1T-tin(IV) sulfide by LDA (VWN) -> directionally averaged hole effective mass (harmonic mean) 0.672 m_e
ZrGeSi4N8 (space group P1) by vdW-DF-cx (remark: doubtful) -> directionally averaged hole effective mass (harmonic mean) 1.512 m_e
Zn3SSeTe (space group P3m1) by GGA-PBE -> directionally averaged hole effective mass (harmonic mean) 0.215 m_e, GH 26.67 GPa, Hill Young's modulus EH 68.84 GPa, elastic stiffness constant C11 95.56 GPa, elastic stiffness constant C12 35.72 GPa
Ti2GeO6 (space group C2) by r2SCAN meta-GGA (remark: doubtful) -> directionally averaged hole effective mass (harmonic mean) 3.900 m_e
Sc3Al2N5 (space group C2/m) by GGA-PBEsol -> directionally averaged hole effective mass (harmonic mean) 0.417 m_e, GH 161.6 GPa, Hill Young's modulus EH 389.9 GPa
Hf4ZrTi3S16 (space group P-3m1) by rev-vdW-DF2 (remark: doubtful: the gap is so narrow that the bands may be inverted) -> directionally averaged hole effective mass (harmonic mean) 0.531 m_e
ordered Sc0.5In0.5N (space group R3m) by rev-vdW-DF2 -> directionally averaged hole effective mass (harmonic mean) 0.950 m_e
silver aluminium telluride (space group I-42d) by PW91 -> directionally averaged hole effective mass (harmonic mean) 0.262 m_e
ordered SnSe1.25S0.75 (space group Cm) by r2SCAN+D3(BJ)-ATM -> directionally averaged hole effective mass (harmonic mean) 0.860 m_e
YGaAl2O6 (space group R3) by r2SCAN meta-GGA -> directionally averaged hole effective mass (harmonic mean) 2.286 m_e
BiSbS3 (space group Cm) by PBE+D3(BJ) -> directionally averaged hole effective mass (harmonic mean) 0.786 m_e
gallium(II) sulfide (space group P-6m2), isolated sheet, 1-layer by GLLB-SC -> directionally averaged hole effective mass (harmonic mean) 3.513 m_e
MgZnCdHgSe4 (space group Pm) by GGA-PBE (remark: doubtful) -> directionally averaged hole effective mass (harmonic mean) 0.608 m_e
BiSb3Se2Te4 (space group Cm), isolated sheet, 1-layer by RPBE+D3 (remark: doubtful) -> directionally averaged hole effective mass (harmonic mean) 0.239 m_e
WMoS3Se (space group Pm), isolated sheet, 2-layer slab by GLLB-SC -> directionally averaged hole effective mass (harmonic mean) 1.110 m_e
Ge2SnN4 (space group R3m) by rVV10 (remark: doubtful) -> directionally averaged hole effective mass (harmonic mean) 0.889 m_e
yttrium scandium indium nitride YScInN3 (space group C2/m) by r2SCAN meta-GGA (remark: doubtful) -> directionally averaged hole effective mass (harmonic mean) 0.566 m_e
TiAsCl (space group P3m1) by PBE+D3(BJ) -> directionally averaged hole effective mass (harmonic mean) 1.663 m_e, GH 24.74 GPa, Hill Young's modulus EH 60.53 GPa, elastic stiffness constant C11 105.8 GPa, elastic stiffness constant C12 24.67 GPa
cesium silver gallium chloride Cs2AgGaCl6 (space group P-3m1) by DFT-LDA (remark: doubtful) -> directionally averaged hole effective mass (harmonic mean) 2.851 m_e
Ga2SeS (space group P3m1), sheet, 1 layer by GLLB-SC -> directionally averaged hole effective mass (harmonic mean) 3.018 m_e
ordered MoS1.25Te0.75 (space group Pm) by r2SCAN meta-GGA -> directionally averaged hole effective mass (harmonic mean) 0.836 m_e
LaScAlGaO6 (space group R3) by GGA-PBEsol (remark: doubtful) -> directionally averaged hole effective mass (harmonic mean) 1.949 m_e
3R-WS2 (space group R3m) by PBE+D3(BJ) -> directionally averaged hole effective mass (harmonic mean) 0.623 m_e [experimental value: WS2 (single layer, P63/mmc): hole mass 0.4 m_e (monolayer, film, 110 K, ARPES)]
KNaTaNbO6 (space group Pmmm) by GGA-PBE (remark: doubtful) -> directionally averaged hole effective mass (harmonic mean) 1.829 m_e